HSEsol run on cubic MgS (magnesium sulfide) (space group I-43m) finished: volume = 28.1 Å³/atom; vs experiment: MgS (Fm-3m): volume 17.61 Å³/atom (diffraction)
MACE-MPA-0 (machine-learned potential) run on hexagonal Pd3V4 (space group P6/mmm) finished: volume = 14.7 Å³/atom